Calculated properties

[DFT-r2SCAN] Ru3Th7 (#186): enthalpy of formation = -0.42 eV/atom [experiment: formation enthalpy = -505.4 kJ/mol, or -0.5238 eV/atom (hexagonal, 298 K)]
[r2SCAN+rVV10] LiTeTl (#62): enthalpy of formation = -0.74 eV/atom
[HSEsol] caesium silver bismuth bromide (#63): enthalpy of formation = -1.22 eV/atom
[r2SCANh] PoO2 (Fm-3m): enthalpy of formation = -0.96 eV/atom [experiment: formation enthalpy = -60 kcal/mol (298 K)]
[r2SCAN+U] Tl2CuCoCl6 (Cmc21): enthalpy of formation = -0.99 eV/atom
[r2SCAN+rVV10] Cs2TiS3 (C2/m): enthalpy of formation = -1.63 eV/atom
[DFT-r2SCAN] B2IrLuOs2 (#65), non-spin-polarized: enthalpy of formation = -0.50 eV/atom
[r2SCAN+rVV10] RbAgMgI4 (I222): enthalpy of formation = -1.08 eV/atom
[r2SCAN+U] AlF6FeN2 (#46): enthalpy of formation = -2.59 eV/atom
[r2SCAN+rVV10] MnNaNiO4 (#11): enthalpy of formation = -1.77 eV/atom
[r2SCAN+rVV10] Sn2(BF4)F3 (Ima2): enthalpy of formation = -2.73 eV/atom
[DFT-r2SCAN] VSO4·H2O (#15): enthalpy of formation = -1.58 eV/atom
[DFT-r2SCAN] Cu6Ge4Mn3 (#191): enthalpy of formation = 0.13 eV/atom
[DFT-PBE] Ge2Ni2Sr (#139): enthalpy of formation = -0.51 eV/atom
[DFT-PBE] F7Lu2Rb (#65): enthalpy of formation = -3.82 eV/atom
[r2SCANh] LiNO3 (R-3c): enthalpy of formation = -1.01 eV/atom [experiment: formation enthalpy = -482.9 kJ/mol (298.15 K, National Bureau of Standards evaluation of thermochemical measurements)]